With SCAN, we obtain for NiCu7In4 [P-3m1] an electronic density of states near the Fermi level (within about 0.4 eV) of 0.255 states/eV per atom.

Calculations on CaZrPd₄P₄ [C2/m, monoclinic] ((100)-plane biaxial strain: +0.5%) with r2SCAN yield an electronic density of states near the Fermi level (within about 0.2 eV) of 0.307 states/eV per atom, a total energy per atom referenced to zero strain of 0.346 meV/atom and an average in-plane stress (tensile positive) of 0.768 GPa.

Calculations on SbBN₂ [P6̄m2, hexagonal] with rev-vdW-DF2 yield a calculated density of 4.255 g/cm3, an average nearest-neighbor distance of 1.925 angstrom, a lattice parameter a of 3.334 angstrom, a c of 6.511 angstrom and an average distance from the Sb site to its 3 nearest neighbors of 1.925 angstrom.

With MS2, we obtain for NbWO₄ [I4̄m2, tetragonal] ((001) in-plane biaxial strain of +2.4%, no out-of-plane cell relaxation) an electronic density of states near the Fermi level (within about 0.2 eV) of 0.269 states/eV per atom.

Calculations on IrCu₃ [Cmmm, orthorhombic] (under an applied pressure of 12 GPa) with PBEsol yield an electronic density of states near the Fermi level (within about 0.2 eV) of 0.523 states/eV per atom and a Fermi velocity averaged over the Fermi surface of 5.273 10⁵ m/s.

With PBEsol, we obtain for In₃GaN₄ [Cm, monoclinic] a lattice parameter a of 12.67 angstrom, a b of 3.442 angstrom, a c of 5.980 angstrom, a calculated density of 6.776 g/cm3, an average nearest-neighbor distance of 2.049 angstrom and an interaxial angle β in the conventional cell of 117.9 °.

With PBE+U, we obtain for Na2NiSbF7 [Imma] a lattice parameter a of 7.675 angstrom, a b of 10.78 angstrom and a c of 7.723 angstrom.

With LDA, we obtain for LiMg₂Tl [Fm3̄m, cubic] an electronic density of states near the Fermi level (within about 0.2 eV) of 0.288 states/eV per atom and a Fermi velocity averaged over the Fermi surface of 7.167 10⁵ m/s.

With PBE, we obtain for Ti₂MnIr [P4/mmm, tetragonal] a ΔE_f of -0.7 eV per atom.

Calculations on Zn₃In₂ [R3̄m, rhombohedral] with PBEsol yield an electronic density of states near the Fermi level (within about 0.2 eV) of 0.313 states/eV per atom.

With optB86b-vdW, we obtain for magnesium orthogermanate [P3̄m1, trigonal] a m_h* (harmonic average over directions) of 5.715 m0.

With PBE, we obtain for strontium titanium trioxide [R3m, rhombohedral] (keeping the BaTiO₃ lattice) (remark: without LO-TO splitting) a highest Γ-point phonon frequency of 561 1/cm. In experiments on unstrained SrTiO3 (cubic perovskite, Pm-3m), the highest zone-centre phonon is 546.1 cm⁻¹ (single crystal, 300 K, FTIR reflectivity).

With PET-OMat-S (machine-learned potential), we obtain for iron orthotantalate [P2₁/c, monoclinic] a B_0 of 192 GPa.

Calculations on TiScO₃ [P3m1, trigonal] (under an applied pressure of 5 GPa) with PET-OMat-S (machine-learned potential) yield a volume of 10 Å3/atom.

Calculations on Sn₄SiGe₃ [Cm, monoclinic] ((001)-plane biaxial strain: -1.5%) with PET-OMAD-S (machine-learned potential) yield a volume of 28 Å3/atom.

Calculations on AlIn₃P₄ [P4̄3m, cubic] (+1% uniaxial strain parallel to [110]) with PBEsol yield a calculated density of 4.262 g/cm3, an average nearest-neighbor distance of 2.447 angstrom, a smallest first-neighbour distance of indium of 2.538 angstrom, a longest In bond length in the first coordination shell of 2.545 angstrom and a mean transverse normal strain of -0.282 %.

Calculations on SbTaCl8 [Cmmm] with optB88-vdW yield a volume of 27 Å3/atom.

With r2SCAN+rVV10, we obtain for Ga₅Al₃Se₈ [P3m1, trigonal] ((0001)-plane biaxial strain: +2%) a conduction-band effective mass of 0.52 m0.

With r2SCAN, we obtain for B₂NP [R3m, rhombohedral] ((112̄0) in-plane biaxial strain of +1.6%, no out-of-plane cell relaxation) a calculated band gap of 0.3 eV.

With PBEsol, we obtain for SiGe [Cm] (-2% biaxial strain in the (010) plane) (remark: doubtful) a total energy per atom referenced to zero strain of 10.11 meV/atom.

With SevenNet-0+D3(BJ) (machine-learned potential), we obtain for MgZr2O5 [Cmcm] a ΔE_f of -3.2 eV per atom.

Calculations on TaSbO₅ [Pm, monoclinic] with PBE yield a m_h* (harmonic average over directions) of 2.027 m0.

With rev-vdW-DF2, we obtain for hexagonal boron nitride a B_0 of 138 GPa. Measurements on it find a bulk modulus of 36.7 GPa (h-BN).

Calculations on Mg₂CdZnO₄ [Pm, monoclinic] ((001)-plane biaxial strain: -0.8%) with PBE yield a conduction-band effective mass of 0.25 m0.